| Compound | Symmetry | Case | Functional | Remark | Result | measured |
|---|---|---|---|---|---|---|
| LiAuSb | P4/nmm | -1% biaxial strain in the (100) plane | DFT-r2SCAN | - | c lattice constant 6.095 Å; D_calc 8.155 g cm⁻³; avg. NN distance rNN 2.776 Å; minimum first-shell distance around Li 2.801 Å; distance from Li to its farthest first-shell neighbor 3.300 Å; lattice strain perpendicular to the (100) planes 0.864 % | - |
| α-anhydrous magnesium chloride | R-3m | - | PBE+D3(BJ) | doubtful | c lattice constant 17.60 Å | a = 3.632, c = 17.795 Å |
| cupric selenide | P4/nmm | under uniaxial strain of -2.25% in the [100] direction | PBE+D3(BJ) | - | c lattice constant 5.277 Å; D_calc 6.621 g cm⁻³; avg. NN distance rNN 2.425 Å; minimum first-shell distance around Se 2.425 Å; distance from Se to its farthest first-shell neighbor 2.425 Å; average strain perpendicular to the loading direction 0.752 % | unstrained CuSe (klockmannite (α), P63/mmc): density 5.99 g/cm³ |
| AISe | R-3m | under uniaxial strain of +1.6% in the [1-100] direction | DFT-PBEsol | - | c lattice constant 19.24 Å; D_calc 7.254 g cm⁻³; avg. NN distance rNN 2.782 Å; minimum first-shell distance around In 2.790 Å; distance from In to its farthest first-shell neighbor 2.811 Å; average strain perpendicular to the loading direction -0.560 % | AgInSe2 (α-NaFeO2 type, R-3m): a = 3.947, c = 19.884 Å (300 K, metastable high-pressure phase at 1 bar); unstrained AgInSe2 (chalcopyrite, I-42d): density 5.81 g/cm³ (X-ray) |
| CNTi2 | P4/mmm | under uniaxial strain of -1.6% in the [100] direction | DFT-PBEsol | - | c lattice constant 4.258 Å; D_calc 5.325 g cm⁻³; avg. NN distance rNN 2.112 Å; minimum first-shell distance around Ti 2.112 Å; distance from Ti to its farthest first-shell neighbor 2.129 Å; average strain perpendicular to the loading direction 0.342 % | - |
| ordered Cd0.5Zn0.5S | R3m | ε_biax = -0.5% in the (10-10) plane | DFT-PBEsol | - | c lattice constant 19.46 Å; D_calc 4.604 g cm⁻³; avg. NN distance rNN 2.366 Å; minimum first-shell distance around S 2.305 Å; distance from S to its farthest first-shell neighbor 2.507 Å; lattice strain perpendicular to the (10-10) planes 0.513 % | - |
| Hf3ZrO8 | P-4m2 | -0.5% biaxial strain in the (100) plane | DFT-PBE | - | c lattice constant 10.45 Å; D_calc 9.227 g cm⁻³; avg. NN distance rNN 2.075 Å; minimum first-shell distance around O 2.070 Å; distance from O to its farthest first-shell neighbor 2.084 Å; lattice strain perpendicular to the (100) planes 0.400 % | - |
| delta-AuSn | P63/mmc | +2% biaxial strain in the (10-10) plane | DFT-r2SCAN | - | c lattice constant 5.712 Å; D_calc 11.26 g cm⁻³; avg. NN distance rNN 2.867 Å; minimum first-shell distance around Sn 2.878 Å; distance from Sn to its farthest first-shell neighbor 2.889 Å; lattice strain perpendicular to the (10-10) planes -2.861 % | unstrained AuSn (P63/mmc): density 11.833 g/cm³ (287.8 K, specific gravity of alloy at this composition); unstrained AuSn (δ, P63/mmc): a = 4.323, c = 5.517 Å |
| AuBiH4 | Cmmm | at 3 GPa | PBE+D3(BJ) | doubtful | c lattice constant 3.275 Å; avg. NN distance rNN 1.879 Å | - |
| As2Ba2O2Zn3 | I4/mmm | ε_biax = +1.5% in the (100) plane | DFT-PBEsol | - | c lattice constant 19.81 Å; D_calc 6.321 g cm⁻³; avg. NN distance rNN 2.424 Å; minimum first-shell distance around O 2.054 Å; distance from O to its farthest first-shell neighbor 2.106 Å; lattice strain perpendicular to the (100) planes -0.997 % | unstrained As2Ba2O2Zn3 (I4/mmm): c = 19.713 Å |
| ordered Ge0.75Si0.25 | P-4m2 | ε_biax = -3% in the (100) plane | DFT-PBEsol | - | c lattice constant 5.441 Å; D_calc 4.806 g cm⁻³; avg. NN distance rNN 2.384 Å; minimum first-shell distance around Si 2.366 Å; distance from Si to its farthest first-shell neighbor 2.398 Å; lattice strain perpendicular to the (100) planes 1.829 % | - |
| LuNi4P2 | P4_2/mnm | ε_biax = +1.5% in the (100) plane | DFT-PBEsol | - | c lattice constant 3.598 Å; D_calc 9.044 g cm⁻³; avg. NN distance rNN 2.331 Å; minimum first-shell distance around Lu 2.744 Å; distance from Lu to its farthest first-shell neighbor 3.135 Å; lattice strain perpendicular to the (100) planes -1.548 % | unstrained LuNi4P2 (P42/mnm): a = 7.047, c = 3.583 Å (powder X-ray diffraction) |
| Sr3Ti2SnO9 | P4/mmm | -2.4% uniaxial strain along [100] | DFT-PBE | - | c lattice constant 12.04 Å; D_calc 5.439 g cm⁻³; avg. NN distance rNN 2.128 Å; minimum first-shell distance around O 1.952 Å; distance from O to its farthest first-shell neighbor 2.104 Å; average strain perpendicular to the loading direction 0.582 % | - |
| AsGa6N5 | R32 | - | r2SCAN+rVV10 | doubtful | c lattice constant 19.00 Å | - |
| AlLa2O6Sc | I4/m | under uniaxial strain of +2% in the [100] direction | DFT-PBEsol | - | c lattice constant 7.816 Å; D_calc 6.181 g cm⁻³; avg. NN distance rNN 2.030 Å; minimum first-shell distance around Al 1.873 Å; distance from Al to its farthest first-shell neighbor 1.941 Å; average strain perpendicular to the loading direction -0.470 % | - |
| Sr2CuWO6 | I4/m | +3% uniaxial strain along [100] | DFT-PBE | - | c lattice constant 8.387 Å; D_calc 6.677 g cm⁻³; avg. NN distance rNN 2.088 Å; minimum first-shell distance around Cu 2.034 Å; distance from Cu to its farthest first-shell neighbor 2.061 Å; average strain perpendicular to the loading direction -1.287 % | unstrained Sr2CuWO6 (I4/m): a = 5.429, c = 8.417 Å (powder XRD) |
| HfGeSi4N8 | R3m | - | DFT-PBE | doubtful | c lattice constant 14.27 Å | - |
| Li5O9P2V | I4/mcm | ε_biax = -0.5% in the (100) plane | DFT-PBE | - | c lattice constant 7.844 Å; D_calc 2.860 g cm⁻³; avg. NN distance rNN 1.716 Å; minimum first-shell distance around P 1.546 Å; distance from P to its farthest first-shell neighbor 1.567 Å; lattice strain perpendicular to the (100) planes 0.309 % | - |
| BaPdO2 | P4/mmm | - | DFT-PBEsol | doubtful | c lattice constant 3.746 Å | - |
| Al2NP | R3m | under uniaxial strain of +1% in the [1-100] direction | DFT-r2SCAN | - | c lattice constant 17.33 Å; D_calc 2.728 g cm⁻³; avg. NN distance rNN 2.025 Å; minimum first-shell distance around P 2.247 Å; distance from P to its farthest first-shell neighbor 2.337 Å; average strain perpendicular to the loading direction -0.225 % | - |
| ordered W0.5Mo0.5O3 | P4mm | ε_biax = -1.6% in the (001) plane | DFT-PBEsol | doubtful | c lattice constant 4.034 Å; minimum first-shell distance around Mo 1.710 Å | - |
| Gd2Ge2Mg | P4/mbm | ε_biax = -0.5% in the (100) plane | DFT-PBEsol | - | c lattice constant 4.202 Å; D_calc 7.280 g cm⁻³; avg. NN distance rNN 2.753 Å; minimum first-shell distance around Gd 2.938 Å; distance from Gd to its farthest first-shell neighbor 3.789 Å; lattice strain perpendicular to the (100) planes 0.378 % | unstrained Gd2Ge2Mg (P4/mbm): a = 7.291, c = 4.283 Å (diffraction) |
| CoFePt | I4mm | - | DFT-PBE | doubtful | c lattice constant 10.20 Å | - |
| Mg2O6SiTi | R3 | under uniaxial strain of -3% in the [1-100] direction | DFT-PBE | - | c lattice constant 13.79 Å; D_calc 3.810 g cm⁻³; avg. NN distance rNN 1.856 Å; minimum first-shell distance around Mg 2.016 Å; distance from Mg to its farthest first-shell neighbor 2.215 Å; average strain perpendicular to the loading direction 0.869 % | - |
| defect chalcopyrite cadmium aluminum sulfide | - | ε_biax = -1% in the (110) plane | DFT-PBEsol | - | c lattice constant 10.06 Å; D_calc 3.205 g cm⁻³; avg. NN distance rNN 2.296 Å; minimum first-shell distance around Al 2.260 Å; distance from Al to its farthest first-shell neighbor 2.267 Å; lattice strain perpendicular to the (110) planes 0.684 % | unstrained CdAl2S4 (tetragonal, I-4): c = 10.32 Å; unstrained CdAl2S4 (thiogallate, I-4): density 3.06 g/cm³ |
| manganese distannide | I4/mcm | ε_biax = -2.25% in the (100) plane | DFT-PBEsol | - | c lattice constant 5.200 Å; D_calc 8.952 g cm⁻³; avg. NN distance rNN 2.685 Å; minimum first-shell distance around Sn 2.728 Å; distance from Sn to its farthest first-shell neighbor 3.466 Å; lattice strain perpendicular to the (100) planes 1.121 % | unstrained MnSn2 (CuAl2 type, I4/mcm): a = 6.66, c = 5.44 Å (X-ray diffraction) |
| ordered Mo0.5W0.5N | P3m1 | ε_biax = +0.5% in the (10-10) plane | DFT-PBE | - | c lattice constant 23.06 Å; D_calc 12.52 g cm⁻³; avg. NN distance rNN 2.183 Å; minimum first-shell distance around N 2.174 Å; distance from N to its farthest first-shell neighbor 2.210 Å; lattice strain perpendicular to the (10-10) planes -0.351 % | - |
| BiNaO6Zr2 | R3 | ε_biax = -1% in the (10-10) plane | DFT-r2SCAN | - | c lattice constant 14.27 Å; D_calc 6.285 g cm⁻³; avg. NN distance rNN 2.110 Å; minimum first-shell distance around Zr 2.021 Å; distance from Zr to its farthest first-shell neighbor 2.207 Å; lattice strain perpendicular to the (10-10) planes 0.712 % | - |
| tetragonal lead(II) titanate | - | ε_biax = +3% in the (110) plane | DFT-PBEsol | doubtful | c lattice constant 4.316 Å | unstrained PbTiO3 (P4mm): a = 3.904, c = 4.157 Å (295 K, experimental ambient value quoted from Joseph et al.) |
| C2SiTaTi2 | P-6m2 | under uniaxial strain of -0.8% in the [11-20] direction | DFT-r2SCAN | - | c lattice constant 17.70 Å; D_calc 7.439 g cm⁻³; avg. NN distance rNN 2.229 Å; minimum first-shell distance around Si 2.658 Å; distance from Si to its farthest first-shell neighbor 2.693 Å; average strain perpendicular to the loading direction 0.214 % | - |
| Hg-1223 (Ba2Ca2Cu3HgO8) | - | under uniaxial strain of +0.8% in the [100] direction | DFT-PBEsol | - | c lattice constant 15.86 Å; D_calc 6.193 g cm⁻³; avg. NN distance rNN 2.096 Å; minimum first-shell distance around Ca 2.457 Å; distance from Ca to its farthest first-shell neighbor 2.494 Å; average strain perpendicular to the loading direction -0.242 % | unstrained Ba2Ca2Cu3HgO8 (HBCCO-1223, P4/mmm): a = 3.85, c = 15.816 Å (298 K, partly Tl-substituted, excess oxygen, neutron diffraction) |
| CaCdZn10 | P6/mmm | under uniaxial strain of +1.2% in the [11-20] direction | DFT-r2SCAN | - | c lattice constant 8.441 Å; D_calc 6.671 g cm⁻³; avg. NN distance rNN 2.653 Å; minimum first-shell distance around Ca 3.021 Å; distance from Ca to its farthest first-shell neighbor 3.414 Å; average strain perpendicular to the loading direction -0.702 % | - |